DFT results

Formula, Space group, System, Theory, Remark, Result, experiment
Li3VO4, Pmn21, -, HSEsol, -, net moment 0.0 μB/atom, -
Mn2VGa, "Fm-3m, no. 225", -, PBEsol, -, largest atomic moment 1.28 μB; magnetisation 0.48 T; size of the spin polarisation at Fermi level 90 %, "ordered moment = 1.28 μB (for Mn, with roughly 8% anti-site disorder, at 6 K, by neutron diffraction), net moment = 0.47 μB/atom (at 5 K, on a polycrystal)"
Co3In2P4, "Pm, no. 6", -, r²SCAN+rVV10, the magnetic order is undecided, net moment 0.0 μB/atom, -
SbAsSe4, "P1, no. 1", -, r²SCAN+rVV10, -, density 5.43 g/cm³; energy above competing phases 34 meV/atom; cohesive energy 2.92 eV/atom, -
BaRe4O12, "Im-3m, no. 229", -, r²SCAN, -, volume 13 Å³/atom, -
IrO(AsO4), "Pnna, no. 52", -, r²SCAN+rVV10, without spin-orbit coupling, computed band gap 0.1 eV, -
iron monoaluminide, "P-3m1, no. 164", -, "the learned potential PET-OMATPES, at its own relaxed structure and not DFT's", -, "volume in a learned potential, at its own relaxed structure 13.69 Å³ per atom; formation energy in a learned potential, at its own relaxed structures -0.130 eV per atom; energy above rivals in a learned potential, at its own relaxed structures 116 meV per atom", "FeAl (Pm-3m): volume = 12.32 Å³/atom (diffraction); FeAl (Pm-3m): formation enthalpy = -50 kJ/mol, or -0.26 eV/atom (thermochemical measurement)"
W4Sb2Se11, P1, element: Sb, "r²SCAN, with a core hole", -, mean Sb 3d5/2 binding energy with a core hole 528.79 eV; range of the Sb 3d5/2 binding energies over the sites 0.04 eV, -
Pt8ReO4(PO4)(SO4)6, "P-4, no. 81", -, r²SCAN, -, shear modulus 15 GPa; Young's modulus 39 GPa, -
NaZnIn3Bi4(210) surface, "P-43m, no. 215", -, r²SCAN+rVV10, -, surface energy 0.5 J/m2, -
Ca3Zr4As3, "C2/m, no. 12", -, r²SCAN, -, volume 24 Å³/atom, -
Fe3C-type Pt3Si, -, -, r²SCAN, -, bulk modulus 221 GPa, -